Within WC, KNa2P [R3m, No. 160] (remark: doubtful: it includes the strain energy of another functional's geometry) is found to have a heat of formation of -0.27 eV atom⁻¹. rutile GeO2 [P42/mnm] (-1% uniaxial strain along [110]) was studied in PBEsol, where its ε(0) equals 13.6. In the lab, unstrained GeO2 (P42/mnm) shows a static permittivity of 14.5 (single crystal, in the basal plane, infrared reflectance). Within vdW-DF, AuSb [Cmcm, No. 63] (remark: doubtful: it relaxed to a cell whose proportions differ from the given one's by over 8%) is found to have a N(E) within ~0.2 eV of E_F of 0.523 states/eV per atom and a mean Fermi speed of 7.020 10⁵ m/s. wurtzite CdSe [P6_3mc, No. 186] (under uniaxial strain of -0.75% in the [11-20] direction) was studied in optB86b-vdW, where its strain energy equals 0.190 meV atom⁻¹ and its σ_uniaxial (tensile > 0) equals -0.282 GPa. Within HSE06, Zr2Zn3In [Pmm2] is found to have a theoretical band-gap energy of 0.00 eV. B2 CoZr [Pm-3m, No. 221] was studied in HSE06 (remark: not the ground state), where its N(E) within ~0.2 eV of E_F equals 0.352 states/eV per atom, its spin polarization near E_F equals 42.94 % and its maximum site-projected spin moment equals 1.768 Bohr magnetons. Na2YSbS4 [P2/m] was studied in PBEsol, where its ε(0) equals 35.7. VPt2Al [Fm-3m, No. 225] was studied in AM05, where its N(E) within ~0.2 eV of E_F equals 1.202 states/eV per atom, its mean Fermi speed equals 2.532 10⁵ m/s, its spin polarization near E_F equals 45.51 % and its maximum site-projected spin moment equals 1.411 Bohr magnetons. Within PBEsol+DMFT, SrPd4O8 [R-3m, No. 166] is found to have a largest lasting magnetic moment of any d shell in the paramagnetic regime of 1.527 Bohr magnetons and a largest instantaneous d-shell moment m_inst of 1.648 Bohr magnetons. Within r²SCAN, Mg2NiAg [P4/mmm] is found to have a density of 5.631 g/cm3, a nearest-neighbor distance averaged over all atoms of 2.693 Å, a unit-cell edge length a of 3.077 Å, a c-axis lattice parameter of 6.702 Å and a ⟨d⟩ from the Mg site to its 13 NNs of 2.868 Å. Sc3CuAl2 [P4/mmm, No. 123] was studied in r2SCAN+rVV10, where its N(E) within ~0.2 eV of E_F equals 0.570 states/eV per atom. AgCuIn2Se2Te2 [C2, No. 5] was studied in HSE06, where its cell volume per atom equals 29.4 A^3/atom. Within r²SCAN, MgLu3O [Pmmm] is found to have an electron-phonon interaction constant lambda of 0.415 and a mean free path l_e of conduction electrons at 300 K of 5.120 nm. Within r2SCAN+rVV10, SnTeS4 [P2/m, No. 10] is found to have a lowest optical-branch frequency at the BZ center (negative for an imaginary mode) of 54.97 cm-1. Sc2GaN3 [C2/c, No. 15] was studied in HSE06, where its theoretical lowest direct band-gap energy E_dir equals 2.581 eV. Within GW (G₀W₀@r2SCAN), In2GaP3 [I-4m2, No. 119] (4 GPa) is found to have a theoretical band-gap energy of 1.96 eV. Within PBEsol, AgMnSe2 [I-42d, No. 122] (remark: not the ground state) is found to have a N(E) within ~0.2 eV of E_F of 0.778 states/eV per atom and a maximum site-projected spin moment of 3.308 Bohr magnetons. ilmenite-type ZnSiO3 [R-3, No. 148] was studied in LDA, where its cell volume per atom equals 8.7 A^3/atom. Measurements on ZnSiO3 (C2/c) find a volume of 11.05 Å³/atom (diffraction). Within r2SCAN+SOC, Pt3Mg [Cmmm] is found to have a cell volume per atom of 15.2 A^3/atom. Experimentally, Pt3Mg (P4/mmm) has a volume of 14.00 Å³/atom (diffraction). Within HSE06+D3(BJ), Rb2ZrCl6 [R-3, No. 148] ((11-20) biaxial strain, ε = +2.4%) is found to have a theoretical band-gap energy of 4.87 eV. MgY2SnO6 [R-3, No. 148] was studied in SevenNet-0 (machine-learned potential), where its compression modulus equals 101 GPa. Within HSE06, Na2YScSeS3 [Pm] is found to have a theoretical band-gap energy of 2.76 eV. KTl2NbSe4 [I-42m, No. 121] was studied in AM05, where its directionally averaged hole effective mass (harmonic mean) equals 0.513 m₀. Within LDA, TaNb3PN3 [Cm] is found to have a heat of formation of -1.41 eV atom⁻¹.